Calculated properties

Within r2SCAN meta-GGA, CrSe3V [R-3, rhombohedral] is found to have a net magnetization of 0.58 T and a spin polarization at EF of 98 %. Experiment gives CMn5Si (Cmc21) a net moment of 0.3 μB/atom (at 3 K, by magnetisation measurements, on a powder). Within r2SCAN meta-GGA, CMn5Si [Cmcm, orthorhombic] is found to have a net magnetization of 0.80 T and a spin polarization at EF of 24 %. Within r2SCAN+U+rVV10, manganese(IV) chloride [P2/c, monoclinic] is found to have a net magnetization of 0.31 T. Within r2SCAN+U+rVV10, BaCu2MnBr8 [C2/m] is found to have a net magnetization of 0.098 T and a spin polarization at EF of 100 %. Within r2SCAN+U, Cr3O24Ta8 [Pmm2, orthorhombic] is found to have a net magnetization of 0.085 T and a spin polarization at EF of -1 %. Ba2GaSi [Amm2, orthorhombic] was studied in r2SCAN meta-GGA, where its net magnetization equals 0.051 T and its spin polarization at EF equals -23 %. Within r2SCAN+rVV10, RuC4O4F6 [P-1] is found to have a net magnetization of 0.064 T. Within r2SCAN meta-GGA, CoGa2Ir2Mn2V [P-4m2, tetragonal] is found to have a net magnetization of 0.54 T and a spin polarization at EF of 7 %. Within r2SCAN meta-GGA, K3GdNb2O8 [P-3m1] is found to have a net magnetization of 0.33 T. Sc2HfZr4 [R3m] was studied in r2SCAN meta-GGA, where its net magnetization equals 0.019 T and its spin polarization at EF equals -2 %. K2Cu(C2O4)2·4H2O [P21/c, monoclinic] was studied in r2SCAN+U+rVV10, where its net magnetization equals 0.042 T. Within r2SCAN+U, CrO6VW [P-31c, trigonal] is found to have a net magnetization of 0.62 T. Eu2P3N7 [P-421m] was studied in r2SCAN meta-GGA, where its net magnetization equals 0.99 T and its spin polarization at EF equals 100 %. Within r2SCAN meta-GGA, Na3Np2PuS6 [C2/m, monoclinic] is found to have a net magnetization of 0.53 T. Within r2SCAN+U, CCsNpO5 [P63/mmc, hexagonal] is found to have a net magnetization of 0.17 T. Within r2SCAN meta-GGA, F10IrRb4 [I4/m, tetragonal] is found to have a net magnetization of 0.041 T and a spin polarization at EF of -100 %.